Calculated properties

Crystal; Space group; System; expt.; Theory; Remark; Result
Ag2InGaSeTe3; P1; -; -; PBEsol; without LO-TO splitting; top zone-centre optical mode 217 cm⁻¹
AgBS2; P2_1, #4; -; -; LDA; -; calculated band gap 1.1 eV
CuZr2; C2/m; -; -; EAM (force field); without LO-TO splitting; top zone-centre optical mode 204 cm⁻¹
CuIn5; P-3m1, #164; -; -; optPBE-vdW; -; average DOS within approximately ±0.2 eV of the Fermi level 0.472 states/eV per atom
Mn2RuAl3; P4/mmm; -; -; LDA; -; calculated band gap 0.0 eV
AgCd2InS4; I-42m; at 3 GPa; -; LDA; -; lowest ω_opt(Γ) (< 0 if imaginary) 31.18 cm⁻¹
β-Mg2Si; -; (110)-plane biaxial strain: +1%; unstrained Mg2Si (Fm-3m): smallest direct gap 2.17 eV (roughly, at 77 K, by reflectivity); r2SCAN0; -; calculated lowest direct band-gap energy E_dir 3.373 eV
TeS2; R-3m, #166; (0001)-plane biaxial strain: -1%; -; HSE06+D3; -; cell volume per atom 25 Å3/atom
MoTiGe2Si2; Amm2, #38; ε = +2% along [001], all other strain components zero; -; r2SCAN; without LO-TO splitting; top zone-centre optical mode 329 cm⁻¹
VLi3O4; P-43m, #215; -; -; r2SCAN; -; "orientation-averaged phonon thermal conductivity at 300 K 17.84 W m-1 K-1; direction-averaged lattice contribution to the thermal conductivity at 300 K with every element isotopically pure 18.08 W m-1 K-1"
PbLi2F6; P-31m, #162; -; -; r2SCAN; -; CBM effective mass 0.90 m₀
InB3N4; P-43m, #215; -; -; LDA; -; CBM effective mass 0.94 m₀
Zn4SSe3; R3m; -; -; r2SCAN0+SOC; -; calculated band gap 3.3 eV
TiNbSnC; P-3m1; -; -; r2SCAN+rVV10; -; E_f -0.7 eV per atom
PdRhAs; P4/nmm, #129; -; -; PBEsol; -; B_0 182 GPa
orthorhombic SiS2; -; -; cohesive energy 4.21 eV per atom (heats of formation); AFQMC; -; cohesive energy per atom 4.372 eV per atom
PtRb2S2; Immm, #71; -; -; RPA@r2SCAN; -; E_f -1.1 eV per atom
ZnNiCoZr; F-43m, #216; +0.5% strain applied along the [111] axis; -; r2SCAN; -; "average DOS within approximately ±0.2 eV of the Fermi level 0.816 states/eV per atom; average electron speed at the Fermi level 3.101 10⁵ m/s; E_strain 0.217 meV atom⁻¹; tension-positive uniaxial stress 0.997 GPa"
Co2LaB2; I4/mmm, #139; external pressure of 6 GPa; Co2LaB2 (I4/mmm) at ambient pressure: resistivity 70 μΩ cm (polycrystal, 300 K, DC four-probe); PBEsol; -; intrinsic resistivity at 300 K 18 μΩ cm
FeLiF4; Cmmm, #65; -; -; r2SCANh; -; net spin moment 0.0 μB per atom
AgTlTe; P-6m2; -; AgTlTe (Pnma): formation enthalpy -64 kJ/mol, or -0.22 eV per atom (at 298 K, by electromotive force measurements); r2SCAN; -; E_f -0.2 eV per atom
PtSnS4; P-3m1, #164; ε = +4.5% along [1-100], all other strain components zero; -; r2SCAN+D3(BJ); -; "E_strain 20.80 meV atom⁻¹; tension-positive uniaxial stress 6.954 GPa"
HgZn2AsI3; Pm, #6; -; -; r2SCAN; -; cell volume per atom 35 Å3/atom
AsOBr; P4/nmm, #129; -; -; r2SCAN; -; directional harmonic mean hole mass ⟨1/m_h*⟩⁻¹ 0.664 m₀
CoSi2; I4/mcm, #140; external pressure of 6 GPa; -; PBEsol; -; lowest ω_opt(Γ) (< 0 if imaginary) 180.4 cm⁻¹
VInO4; I4_1/a, #88; -; VInO4 (Cmcm): volume 13.53 Å³/atom (diffraction); MACE-MPA-0 (machine-learned potential); -; cell volume per atom 11 Å3/atom
InHgZrHf; I4/mmm, #139; external pressure of 15 GPa; -; PBEsol; -; calculated band gap 0.0 eV
IrW; P4/mmm, #123; -; -; sX-LDA; -; "average DOS within approximately ±0.2 eV of the Fermi level 0.355 states/eV per atom; average electron speed at the Fermi level 9.856 10⁵ m/s"
gamma-WO3; -; +2% strain applied along the [010] axis; "WO3 (P21/c): b = 7.53 Å (on the paper's own axes); unstrained WO3 (P21/c): density 7.16 g/cm³ (specific gravity)"; PBEsol; -; "lattice constant b 7.661 Å; D_calc 6.984 g/cc; mean NN distance 1.798 Å"
Ba4NaB3N6; Im-3m, #229; -; -; HSE06; -; calculated band gap 3.1 eV
NaFe2IO6; R3; -; -; HISS; -; "v_t (polycrystal) 2.361 km s⁻¹; Debye characteristic temperature from elastic data 344.9 K"
Nb2O5; C2/m; -; Nb2O5 (P2/m): Poisson's ratio 0.32 (polycrystal, 295 K, sonic resonance); r2SCAN; -; "ν (Hill average) 0.326; longitudinal acoustic velocity (polycrystalline average) 5.129 km s⁻¹; v_t (polycrystal) 2.605 km s⁻¹; Debye characteristic temperature from elastic data 336.6 K"